{"formula": "C2H7NS", "sg": "#9", "case": "P = 3 GPa", "xc": "HSEsol", "calculated E_gap [eV]": 4.99}
{"formula": "MoPt4", "sg": "#87", "case": "+1.2% (001) biaxial strain", "xc": "PET-MAD-S 1.6 (machine-learned potential)", "total energy per atom referenced to zero strain [meV atom⁻¹]": 4.078, "average in-plane stress (tensile positive) [GPa]": 3.552}
{"formula": "WMo2Al8", "sg": "#12", "xc": "PET-MAD-S 1.6 (machine-learned potential)", "wavenumber of the lowest-lying optical phonon at the Brillouin zone centre (negative if imaginary) [cm-1]": 118.4}
{"formula": "BaPb2Te2Se", "sg": "Immm", "case": "on the lattice of SrPb2Te2Se", "xc": "RS-DDH", "calculated E_gap [eV]": 1.52}
{"formula": "Ruddlesden–Popper K2SrTa2O7", "case": "-3% uniaxial strain parallel to [110]", "experiment": "unstrained K2SrTa2O7 (I4/mmm): volume = 14.42 Å³/atom (diffraction)", "xc": "PET-MAD-S 1.6 (machine-learned potential)", "cell volume per atom [Å³/atom]": 14.2}
{"formula": "LaY2Sc3O9", "sg": "#8", "xc": "mBJ", "remark": "doubtful", "hole eff. mass (directional harmonic avg.) [mₑ]": 9.107}
{"formula": "FePtB2", "sg": "Amm2", "xc": "AM05", "density of states within about 0.2 eV of the Fermi energy [states/eV per atom]": 0.476, "mean carrier speed at the Fermi energy [10⁵ m/s]": 3.072, "spin polarisation of the electronic states near the Fermi level [%]": -21.79, "largest atomic spin magnetic moment [μB]": 1.133}
{"formula": "SnSTe", "sg": "R-3m", "xc": "SCAN+rVV10", "cell volume per atom [Å³/atom]": 27.5}
{"formula": "carbon diselenide", "sg": "#136", "case": "at 0.5 GPa, starting from the P42/mnm structure", "xc": "LDA", "cell volume per atom [Å³/atom]": 24.8}
{"formula": "Pd5SnPb", "sg": "P4/mmm", "xc": "MS1", "density of states within about 0.2 eV of the Fermi energy [states/eV per atom]": 0.235}
{"formula": "cadmium(II) sulfide", "sg": "#156", "experiment": "CdS (α, wurtzite, P63mc): formation enthalpy = -34.5 kcal/mol, or -0.748 eV/atom (298 K)", "xc": "HSE06", "ΔEf [eV/atom]": -0.75}
{"formula": "ordered BaAu3Si0.5Ge0.5", "sg": "#99", "case": "P = 2 GPa", "xc": "mBEEF", "remark": "doubtful: the k-mesh, or the interpolation on it, may be too coarse", "density of states within about 0.2 eV of the Fermi energy [states/eV per atom]": 0.452}